{"compound": "La2Co2I", "space_group": "P63/mmc, no. 194", "method": "r2SCAN", "remark": "the magnetic order is undecided", "largest site-resolved magnetic moment [Bohr magnetons]": 1.72, "saturation magnetic polarisation Js [T]": 0.22, "modulus of the electron spin polarization P(EF) [%]": 38, "energy change from FM to the most stable non-FM ordering [meV per magnetic atom]": 2}
{"compound": "uranium antimonide (USb)", "space_group": "Pm-3m, no. 221", "method": "r2SCAN", "largest site-resolved magnetic moment [Bohr magnetons]": 2.72, "saturation magnetic polarisation Js [T]": 0.66, "modulus of the electron spin polarization P(EF) [%]": 58, "energy change from FM to the most stable non-FM ordering [meV per magnetic atom]": 136, "measured": "USb (Fm-3m): ordered moment 2.8 μB (for U)"}
{"compound": "LaCrOSe", "space_group": "P4/nmm, no. 129", "method": "r2SCAN", "largest site-resolved magnetic moment [Bohr magnetons]": 3.64, "saturation magnetic polarisation Js [T]": 0.00, "energy change from FM to the most stable non-FM ordering [meV per magnetic atom]": -613}
{"compound": "LiFeO(AsO4)", "space_group": "P-1, no. 2", "method": "r2SCAN+U", "largest site-resolved magnetic moment [Bohr magnetons]": 3.40, "saturation magnetic polarisation Js [T]": 0.00, "energy change from FM to the most stable non-FM ordering [meV per magnetic atom]": -8}
{"compound": "NiW2Cl8", "space_group": "C2/m, no. 12", "method": "r2SCAN+U+rVV10", "largest site-resolved magnetic moment [Bohr magnetons]": 1.86, "saturation magnetic polarisation Js [T]": 0.00}
{"compound": "NaNi2F6", "space_group": "Imm2, no. 44", "method": "r2SCAN+U", "largest site-resolved magnetic moment [Bohr magnetons]": 1.46, "saturation magnetic polarisation Js [T]": 0.33, "modulus of the electron spin polarization P(EF) [%]": 100, "energy change from FM to the most stable non-FM ordering [meV per magnetic atom]": 26}
{"compound": "FeMoO4", "space_group": "C2/m", "method": "r2SCAN", "largest site-resolved magnetic moment [Bohr magnetons]": 3.79, "saturation magnetic polarisation Js [T]": 0.00, "energy change from FM to the most stable non-FM ordering [meV per magnetic atom]": -57}
{"compound": "rubidium ferrite (RbFeO2)", "space_group": "I-42d, no. 122", "method": "HSE06", "largest site-resolved magnetic moment [Bohr magnetons]": 3.72, "saturation magnetic polarisation Js [T]": 0.00, "energy change from FM to the most stable non-FM ordering [meV per magnetic atom]": -319, "measured": "RbFeO2 (Pbca): ordered moment 3.925 μB (for Fe, neutron powder diffraction)"}
{"compound": "Rb2Ag2CrS4", "space_group": "Ibam, no. 72", "method": "r2SCAN+rVV10", "remark": "the magnetic order is undecided", "largest site-resolved magnetic moment [Bohr magnetons]": 1.88, "saturation magnetic polarisation Js [T]": 0.00, "energy change from FM to the most stable non-FM ordering [meV per magnetic atom]": -1}
{"compound": "TaMn4As4F", "space_group": "I-4, no. 82", "method": "r2SCAN+rVV10", "largest site-resolved magnetic moment [Bohr magnetons]": 3.96, "saturation magnetic polarisation Js [T]": 0.00, "energy change from FM to the most stable non-FM ordering [meV per magnetic atom]": -104}
{"compound": "bismuth manganite (BiMnO3)", "space_group": "Pnma, no. 62", "method": "PBE", "largest site-resolved magnetic moment [Bohr magnetons]": 3.12, "saturation magnetic polarisation Js [T]": 0.00, "energy change from FM to the most stable non-FM ordering [meV per magnetic atom]": -18, "measured": "BiMnO3 (monoclinic distorted perovskite, C2/c): saturation moment per atom 0.784 μB (magnetization); BiMnO3 (monoclinic perovskite, C2): ordered moment 3.2 μB (for Mn, 20 K, neutron powder diffraction)"}
{"compound": "GdBi3O4Cl4", "space_group": "Pmm2, no. 25", "method": "r2SCAN+rVV10", "largest site-resolved magnetic moment [Bohr magnetons]": 6.88, "saturation magnetic polarisation Js [T]": 0.00, "energy change from FM to the most stable non-FM ordering [meV per magnetic atom]": -1}
{"compound": "CsNaCoI4", "space_group": "P21", "method": "r2SCAN+rVV10", "largest site-resolved magnetic moment [Bohr magnetons]": 2.44, "saturation magnetic polarisation Js [T]": 0.00, "energy change from FM to the most stable non-FM ordering [meV per magnetic atom]": -4}
{"compound": "Mn3VO4", "space_group": "Pm-3m, no. 221", "method": "r2SCAN+U", "largest site-resolved magnetic moment [Bohr magnetons]": 4.23, "saturation magnetic polarisation Js [T]": 0.00, "energy change from FM to the most stable non-FM ordering [meV per magnetic atom]": -114}
{"compound": "LiNiO2", "space_group": "C2/m", "method": "r2SCAN+U", "largest site-resolved magnetic moment [Bohr magnetons]": 0.97, "saturation magnetic polarisation Js [T]": 0.00, "energy change from FM to the most stable non-FM ordering [meV per magnetic atom]": -6.4}
{"compound": "AgCoF5", "space_group": "P2/m, no. 10", "method": "r2SCAN+U", "largest site-resolved magnetic moment [Bohr magnetons]": 3.10, "saturation magnetic polarisation Js [T]": 0.00, "energy change from FM to the most stable non-FM ordering [meV per magnetic atom]": -184}
{"compound": "potassium nickel trichloride (KNiCl3)", "space_group": "P63/mmc, no. 194", "method": "r2SCAN+U+rVV10", "largest site-resolved magnetic moment [Bohr magnetons]": 1.66, "saturation magnetic polarisation Js [T]": 0.00, "energy change from FM to the most stable non-FM ordering [meV per magnetic atom]": -9}
{"compound": "Fe2V2O7", "space_group": "P-1, no. 2", "method": "r2SCAN", "largest site-resolved magnetic moment [Bohr magnetons]": 3.61, "saturation magnetic polarisation Js [T]": 0.00, "energy change from FM to the most stable non-FM ordering [meV per magnetic atom]": -40.6}
{"compound": "MnCuZn", "space_group": "I4mm, no. 107", "method": "r2SCAN", "largest site-resolved magnetic moment [Bohr magnetons]": 3.83, "saturation magnetic polarisation Js [T]": 0.00, "modulus of the electron spin polarization P(EF) [%]": 0.0, "energy change from FM to the most stable non-FM ordering [meV per magnetic atom]": -19}
{"compound": "CrOsO4", "space_group": "P21212, no. 18", "method": "r2SCAN+U", "largest site-resolved magnetic moment [Bohr magnetons]": 2.34, "saturation magnetic polarisation Js [T]": 0.00, "energy change from FM to the most stable non-FM ordering [meV per magnetic atom]": -108}
{"compound": "MnO(OH)", "space_group": "Pmn21", "method": "r2SCAN+U", "largest site-resolved magnetic moment [Bohr magnetons]": 3.32, "saturation magnetic polarisation Js [T]": 0.00, "energy change from FM to the most stable non-FM ordering [meV per magnetic atom]": -32.5}
{"compound": "PuNi", "space_group": "Fd-3m, no. 227", "method": "r2SCAN", "largest site-resolved magnetic moment [Bohr magnetons]": 4.00, "saturation magnetic polarisation Js [T]": 0.00, "modulus of the electron spin polarization P(EF) [%]": 0.0, "energy change from FM to the most stable non-FM ordering [meV per magnetic atom]": -306}
{"compound": "Na2FeNbO6", "space_group": "P21/c, no. 14", "method": "PBE", "largest site-resolved magnetic moment [Bohr magnetons]": 2.01, "saturation magnetic polarisation Js [T]": 0.00, "modulus of the electron spin polarization P(EF) [%]": 0.0, "energy change from FM to the most stable non-FM ordering [meV per magnetic atom]": -56}
{"compound": "potassium hexafluoroosmate(V) (KOsF6)", "space_group": "R-3, no. 148", "method": "PBE", "largest site-resolved magnetic moment [Bohr magnetons]": 1.38, "saturation magnetic polarisation Js [T]": 0.00, "energy change from FM to the most stable non-FM ordering [meV per magnetic atom]": -3}